ScTa(PO4)2(SO4) (Cc), (001) surface
functional: r²SCAN
surface energy per unit area: 1.23 J/m2

BiSe2 (C2/m)
functional: HSE06+D3
magnetic moment per atom: 0.00 μB per atom

CrMgO4 (Cmcm)
functional: r²SCAN
Debye-averaged speed of sound: 4.24 km s⁻¹
longitudinal sound velocity along the fastest direction: 8.11 km s⁻¹
lowest elastic wave velocity along any direction: 3.55 km s⁻¹
polycrystalline acoustic impedance: 20.9 MRayl
Cahill's glass limit of the phonon thermal conductivity at 300 K: 1.24 W m-1 K-1

BBaFO3Zn (P-6), carriers: both
functional: HSE06 with spin-orbit coupling where it matters, averaged at 300 K
average effective mass of holes with the HSE06 hybrid functional: 2.46 m0

Cr2O5P (Pnma), temperature: 300, grain: 50
functional: r2SCAN+U
remark: without scattering by spins
lattice thermal conductivity along the most conductive direction at 300 K (BTE, r2SCAN+U): 9.43 W m-1 K-1
average lattice thermal conductivity of the isotopically pure crystal at 300 K (BTE, r2SCAN+U): 8.47 W m-1 K-1
κph,a (300 K, r2SCAN+U BTE): 6.81 W m-1 K-1
lattice thermal conductivity along the b axis at 300 K (BTE, r2SCAN+U): 9.43 W m-1 K-1
lattice thermal conductivity along the c axis at 300 K (BTE, r2SCAN+U): 8.99 W m-1 K-1

Mo3Nb4Ti (R-3m)
functional: PBEsol
shear modulus μ: 68 GPa
Young's modulus (Y): 185 GPa

CuAuS (Cmme), (010) surface
functional: r²SCAN
remark: perhaps lowered by a distortion
surface energy per unit area: 0.32 J/m2

skutterudite Ge3Ir2S3, (31-42) face
functional: r2SCAN+rVV10
surface energy per unit area: 1.53 J/m2

CaZnSe2 (Pmn21)
functional: r2SCAN+rVV10
phononic thermal conductivity κph parallel to the crystallographic a axis at 300 K from the BTE at the r2SCAN level: 3.84 W m-1 K-1
lattice thermal conductivity along the b axis at 300 K (BTE, r2SCAN): 2.45 W m-1 K-1
r2SCAN BTE lattice thermal conductivity along c at 300 K: 2.51 W m-1 K-1
thermal-conductivity-weighted median phonon mean free path at 300 K from r2SCAN BTE calculations: 17.4 nm
isotopically pure average lattice thermal conductivity at 300 K (r2SCAN, BTE): 2.98 W m-1 K-1
4-phonon to total scattering rate ratio for heat-carrying modes (phonon BTE, r2SCAN, 300 K): 9.0 %

ordered ZnGe0.5Si0.5As2 (I-4)
functional: HSE06
aa component of the lattice thermal conductivity tensor at 300 K (phonon Boltzmann equation, DFT-HSE06): 19.16 W m-1 K-1
lattice contribution to the thermal conductivity along b at 300 K (Boltzmann transport, HSE06 hybrid functional): 19.16 W m-1 K-1
HSE06 κph(300 K) along the crystallographic c axis from the Peierls–Boltzmann equation: 19.33 W m-1 K-1
mean free path above which phonons carry half of the heat at 300 K (Boltzmann transport, HSE06): 253.8 nm
average isotopically pure lattice thermal conductivity at 300 K (BTE, HSE06): 19.86 W m-1 K-1
proportion of heat-carrying phonon scattering due to 4-phonon interactions at 300 K (Peierls-Boltzmann equation, HSE06 hybrid functional): 9.0 %

CaO2V (R-3m)
functional: r2SCAN+U
mean free path at which the normalized cumulative κph reaches 0.5 at 300 K in r²SCAN+U BTE calculations: 50.5 nm
r2SCAN+U four-phonon scattering fraction for heat-carrying modes at 300 K: 5.33 %

InO6Y3 (R-3)
functional: r²SCAN
total (electronic + ionic) dielectric constant: 11.6

Ti3PtC (R-3c)
functional: r²SCAN
formation enthalpy: -0.94 eV atom⁻¹

Ca3La (R-3m), no spin
functional: r²SCAN
formation enthalpy: 0.05 eV atom⁻¹

AgCa2GaTe4 (I-42m)
functional: HSE06
calculated direct band gap: 2.23 eV

CrVO4-type InO4P (Cmcm)
functional: r2SCAN+rVV10
average volume per atom: 12.0 Å³/atom
observed: volume = 11.75 Å³/atom (diffraction)

rocksalt CaPo
functional: AMSET without the carriers' screening of phonons (r2SCAN's bands fitted to HSE06's, with spin-orbit coupling)
AMSET-calculated hole mobility μh at 600 K: 27 cm²/Vs
peak thermoelectric power factor (PF) for holes calculated with AMSET at 600 K: 6.1 μW/(cm K²)
AMSET-predicted Seebeck coefficient α at nh = 10¹⁹ cm⁻³ and T = 600 K: 300 μV K⁻¹
peak p-type ZT at 600 K with an assumed lattice thermal conductivity: 0.28
AMSET hole mobility along the second-best axis at 600 K: 27 cm²/Vs
1/τ_POP (holes, pure crystal, 600 K): 166.2 per ps

Sn5Sr3 (Cmcm)
functional: linear response in r2SCAN
e-ph coupling parameter λ from the r²SCAN meta-GGA: 0.54

ordered CdSe0.5S0.5 (I-42d), temperature: 300
functional: r2SCAN+rVV10
largest principal value of the r2SCAN BTE lattice thermal conductivity tensor at 300 K: 5.95 W m-1 K-1
isotopically pure average lattice thermal conductivity at 300 K (r2SCAN, BTE): 6.01 W m-1 K-1
4-phonon to total scattering rate ratio for heat-carrying modes (phonon BTE, r2SCAN, 300 K): 39.5 %
thermal-conductivity-weighted median phonon mean free path at 300 K from r2SCAN BTE calculations: 158.1 nm
phononic thermal conductivity κph parallel to the crystallographic a axis at 300 K from the BTE at the r2SCAN level: 5.90 W m-1 K-1
lattice thermal conductivity along the b axis at 300 K (BTE, r2SCAN): 5.90 W m-1 K-1

BS3Sc4 (R-3m)
functional: LDA
average volume per atom: 16.0 Å³/atom

CoMg2Nb2O8 (C2/c)
functional: r²SCAN
average volume per atom: 11.0 Å³/atom

Sn2Zr (Fddd), (101) face
functional: r2SCAN+rVV10
surface energy per unit area: 1.38 J/m2

ordered SrSe0.75S0.25 (Pm-3m)
functional: G0W0 with spin-orbit coupling
calculated band-gap energy: 3.99 eV

Ca3SnSe4 (R-3m), (01-18) surface
functional: r²SCAN
surface energy per unit area: 0.35 J/m2